Simulation summary

compound	space group	method	result	experimental value
Ti2SiN4	C2/m	r2SCAN	calculated minimum vertical gap between the valence and conduction bands 1.40 eV	-
SrF2	P63mc	HSE06	calculated minimum vertical gap between the valence and conduction bands 8.58 eV	-
CoAsO4	I41md	r2SCANh	calculated minimum vertical gap between the valence and conduction bands 2.76 eV; ρ_calc 6.22 g/cm3; formation energy ΔE_cp relative to the most competing phases 2 meV/atom	-
Mn3Te2Cl4	Pnnm	HSE06	calculated minimum vertical gap between the valence and conduction bands 1.75 eV	-
CsIO3	R3m	r2SCANh	calculated minimum vertical gap between the valence and conduction bands 4.29 eV; calculated E_gap with SO coupling 4.09 eV; ρ_calc 4.99 g/cm3; formation energy ΔE_cp relative to the most competing phases -83 meV/atom	band gap = 4.2 eV (powder); CsIO3 (phase not stated): density = 4.85 g/cm³ (298 K)
NiTiMoO6	P2/c	r2SCAN+U	calculated minimum vertical gap between the valence and conduction bands 2.55 eV	-
BiPaNpO6	P3m1	HSE06	calculated minimum vertical gap between the valence and conduction bands 3.06 eV; ρ_calc 10.52 g/cm3; formation energy ΔE_cp relative to the most competing phases 12 meV/atom	-
HgBe3O4	P21	r2SCAN+rVV10	calculated minimum vertical gap between the valence and conduction bands 1.95 eV	-
Fe16Al6GeO32	P1	HSE06	calculated minimum vertical gap between the valence and conduction bands 1.10 eV	-
AlAsO4	I-4	HSE06	calculated minimum vertical gap between the valence and conduction bands 6.69 eV	-
Li3Mo4O5N3	Cmc21	r2SCANh	calculated minimum vertical gap between the valence and conduction bands 1.87 eV; ρ_calc 5.98 g/cm3; formation energy ΔE_cp relative to the most competing phases -7 meV/atom	-
CsMn4SbS3	Cmcm	HSE06	calculated minimum vertical gap between the valence and conduction bands 2.48 eV; ρ_calc 3.23 g/cm3; formation energy ΔE_cp relative to the most competing phases 6 meV/atom	-
MnTcO3	R3c	HSE06	calculated minimum vertical gap between the valence and conduction bands 2.66 eV; ρ_calc 6.09 g/cm3	-
BaFe4O7	Pmmn	HSE06	calculated minimum vertical gap between the valence and conduction bands 3.37 eV	-
B2O3	P1	HSE06	calculated minimum vertical gap between the valence and conduction bands 8.45 eV	-
Cu3VO4	I-42m	r2SCAN+U	calculated minimum vertical gap between the valence and conduction bands 0.54 eV	optical gap = 1.17 eV (roughly, at an unstated temperature, by diffuse reflectance, on a powder)
YAu2O4	C2/c	HSE06	calculated minimum vertical gap between the valence and conduction bands 1.96 eV	-
KBaTaReO6	F-43m	HSE06	calculated minimum vertical gap between the valence and conduction bands 1.51 eV; ρ_calc 8.23 g/cm3; formation energy ΔE_cp relative to the most competing phases 32 meV/atom	-
In2WN4	Fd-3m	r2SCAN	calculated minimum vertical gap between the valence and conduction bands 2.44 eV	-
Bi6IrO12	R-3	HSE06	calculated minimum vertical gap between the valence and conduction bands 1.23 eV; ρ_calc 10.14 g/cm3; formation energy ΔE_cp relative to the most competing phases 88 meV/atom	-
RuV2O6	P42/mnm	r2SCAN+U	calculated minimum vertical gap between the valence and conduction bands 0.36 eV	-
Sb2O3	C2/c	r2SCAN+U+rVV10	calculated minimum vertical gap between the valence and conduction bands 3.11 eV	Sb2O3 (Pccn): optical gap = 3.32 eV (taking the transition as direct, at an unstated temperature, by diffuse reflectance, on a powder)
BiFeO3	P4mm	r2SCAN+U	calculated minimum vertical gap between the valence and conduction bands 2.37 eV	-
Al5Cr3O12	P321	r2SCAN+U	calculated minimum vertical gap between the valence and conduction bands 3.01 eV	-